Calculated properties

According to r2SCAN+rVV10, Ac₂PbI₂ (#166) has a formation energy of -1.4 eV/atom. At the r²SCAN level, C54-TiSi₂ shows a volume of 14 Å³/atom. In the lab, TiSi2 (Fddd) shows a volume of 14.14 Å³/atom (diffraction). According to r²SCAN, V₃Ti (#225) has a bulk modulus of 99 GPa. According to r²SCAN, Ni₄MnCe (#216) has a bulk modulus of 146 GPa. At the HSE06 level, α-quartz SiO₂ (#152) shows a calculated band gap of 7.8 eV. As measured, it has a band gap of 9.0 eV (quartz, approximate). According to r²SCAN, Ni₈TmLi₃ (#160) (remark: 4f levels left out) has a calculated band gap of 0.0 eV. At the r²SCAN level, a GaNiV₆(201) slab (#200) shows a work function of 4.2 eV. According to evGW0 from r2SCAN, GeS2 (Ibam) has a least direct gap by evGW0 of 4.06 eV. According to AFQMC on cohesion (with the RPA's size correction), Mg3N2 (P-3m1) has a cohesive energy by AFQMC of 3.67 eV per atom and a share of the cohesive energy that comes from correlation of 45.8 %. In the lab, Mg3N2 (Ia-3) shows a cohesive energy of 442.96 kcal/mol (enthalpy of atomisation at 298.15 K). According to r²SCAN, a Hf₆N₅(131) slab (#12) has a surface energy of 1.6 J/m2. According to HSE06, Na₃BS₃ (#15) has a calculated band gap of 3.6 eV. At the r2SCAN+rVV10 level, Heusler InCu₂Sc shows a volume of 16 Å³/atom. In experiments on InCu2Sc (Fm-3m), the volume is 16.09 Å³/atom (diffraction). According to r²SCAN, In₃YS₆ (#146) has a bulk modulus of 80 GPa. At the r²SCAN level, an In₅NiCa(100) slab (#123) (NSP calculation) shows a surface energy of 0.7 J/m2. According to HSE06 with spin-orbit coupling, CaNbO4 (P-1) has an excess of the least direct gap over the band gap by HSE06 with spin-orbit coupling of 0.06 eV and a narrowing of HSE06's band gap by spin-orbit coupling of 0.00 eV. According to r²SCAN, AgSn2Te3 (P-3m1) has a density of 6.91 g/cm³, an energy above competing phases of 11 meV/atom, a cohesive energy of 2.91 eV/atom and a states at Fermi level of 0.41 per eV per atom.